When HfZrVTiO8 (Pm, No. 6) is calculated with PBE, the calculated band gap is 0.28 eV.
When Ge2BiSbTe5(010) surface (Cm, No. 8) (12.1 Å thick film) is calculated with PBEsol, the calculated band gap is 0.52 eV.
When a (100)-oriented surface of HfO2 (hafnium dioxide) (Pca21, No. 29) (5.2 Å thick film) is calculated with HSE06@PBE, the calculated band gap is 5.91 eV. As measured, bulk HfO2 (phase not stated) has a band gap of 5.6 eV.
When Al2CS (R3m, No. 160) is calculated with HSE06@PBE, the calculated band gap is 1.74 eV.
We ran PBEsol on B2 NiMn(110) surface (Pm-3m, No. 221) (10.1 Å thick film) and found that its calculated band gap is 0.00 eV. Measurements on bulk NiMn (L1_0, P4/mmm) find a band gap of 0 eV (a metal, no gap).
We ran SCAN on Cd2P3I(001) surface (C2/c, No. 15) (7.4 Å thick film) and found that its calculated band gap is 0.34 eV. When bulk Cd2P3I (C2/c) is measured, the band gap is 1.74 eV (powder).
When an ultrathin sheet of GeBiSbTe4 (R3m, No. 160) (layer count 1) is calculated with optB86b-vdW, the calculated band gap is 0.88 eV. Experiment gives bulk GeBiSbTe4 (trigonal, R-3m) a band gap of 0.2 eV.
When columbite titanium(IV) oxide(010) surface (10.9 Å thick film) is calculated with LDA, the calculated band gap is 2.61 eV. As measured, TiO2 (Pbcn) has a band gap of 3.18 eV (powder, nanostructure, valence-loss EELS and UV-VIS diffuse reflectance).
We ran r2SCAN on wulfenite (PbMoO4) (I41/a) and found that its calculated band gap is 2.83 eV.
When ordered W0.5Mo0.5O3 (Amm2, No. 38) is calculated with MS2, the calculated band gap is 0.28 eV.
We ran r2SCAN on a (10-10) film of Ti (about 13 Å thick) and found that its calculated band gap is 0.00 eV.
We ran HSEsol on Li2MgPb(0001) surface (P63/mmc, No. 194) (8.6 Å thick film) and found that its calculated band gap is 0.00 eV.
We ran vdW-DF2 on Pt4Se4TeS3 (P3m1) and found that its calculated band gap is 0.00 eV.
When the (10-10) surface of wurtzite CdTe (P63mc) (15.9 Å film) is calculated with PBEsol, the calculated band gap is 1.12 eV. In experiments on CdTe (P63mc), the band gap is 1.47 eV (film, UV-Vis absorption).
When the (001) surface of FeSi-type RuSi (P213) (11.8 Å film) is calculated with PBEsol, the calculated band gap is 0.00 eV. In the lab, bulk RuSi (P213) shows a band gap of 0.31 eV (activated resistivity).
We ran optB88-vdW on an ultrathin sheet of ordered GeS0.5Se0.5 (Pmc21, No. 26) (2 ML) and found that its calculated band gap is 1.41 eV. Measurements on bulk GeS0.5Se0.5 (alloy, Pnma) find a band gap of 1.38 eV (polarised absorption and photoreflectance).
We ran r2SCAN on IrRu2Fe6Ni3 (Cmmm) and found that its calculated band gap is 0.00 eV.
We ran HSEsol on the (001) surface of rock-salt ZnO (Fm-3m) (8.5 Å film) and found that its calculated band gap is 2.40 eV. As measured, bulk ZnO (wurtzite, P63mc) has a band gap of 3.37 eV.
We ran RPBE on ordered Hf0.5Ti0.5Si2 (Amm2, No. 38) and found that its calculated band gap is 0.00 eV.
We ran PBE on a (001) thin film of CoPtNi (~13 Å slab cut parallel to the {0001} planes of the hexagonal parent structure) and found that its calculated band gap is 0.00 eV.
We ran rev-vdW-DF2 on Sc2Ge2Se5 (P-3m1, No. 164) and found that its calculated band gap is 0.81 eV.
When InGaAlAs3(11-20) surface (P3m1, No. 156) (6.2 Å thick film) is calculated with PBEsol, the calculated band gap is 0.29 eV.
We ran revPBE on B31 nickel monosilicide(100) surface (10.2 Å thick film) and found that its calculated band gap is 0.00 eV. When bulk NiSi (Pnma) is measured, the band gap is 0 eV (metallic, no gap).
When a (110) thin film of InSb (indium monoantimonide) (ca. 9 Å thick, outermost antimony exchanged for nitrogen) is calculated with PBE+D3, the calculated band gap is 0.00 eV.
When a (311)-oriented surface of ThB6 (thorium hexaboride) (Pm-3m, No. 221) (6.2 Å thick film) is calculated with r2SCAN, the calculated band gap is 0.00 eV. When bulk ThB6 (CaB6 type, Pm-3m) is measured, the band gap is 0 eV (a metal, no gap).
We ran LDA on Sn4As3(10-11) surface (R-3m, No. 166) (3.6 Å thick film) and found that its calculated band gap is 0.00 eV. In experiments on bulk Sn4As3 (laitakarite type, R-3m), the band gap is 0 eV (a metal, no gap).
When alpha-gallia(0001) surface (9.1 Å thick film) is calculated with HSE06@PBE, the calculated band gap is 4.27 eV. As measured, bulk Ga2O3 (α, corundum, R-3c) has a band gap of 5.1 eV.
When ZrO2 (P42/nmc) is calculated with r2SCAN+rVV10, the calculated band gap is 4.57 eV. When ZrO2 (P42/nmc) is measured, the band gap is 5.8 eV (tetragonal).
When the (11-20) surface of ilmenite NaSbO3 (R-3) (5.3 Å film) is calculated with r2SCAN, the calculated band gap is 2.87 eV. As measured, bulk NaSbO3 (ilmenite, R-3) has a band gap of 3.6 eV.
We ran HSE06+D3(BJ) on the (010) surface of In3PSb2 (Imm2) (6.7 Å film) and found that its calculated band gap is 0.89 eV.
When BaSnO3 (barium metastannate) (I4/mcm, No. 140) is calculated with r2SCAN, the calculated band gap is 1.16 eV. As measured, BaSnO3 (perovskite, Pm-3m) has a band gap of 3.1 eV.
When a (110) film of ZnSe (about 12 Å thick, with Te for the outermost Se) is calculated with GLLB-SC, the calculated band gap is 2.30 eV.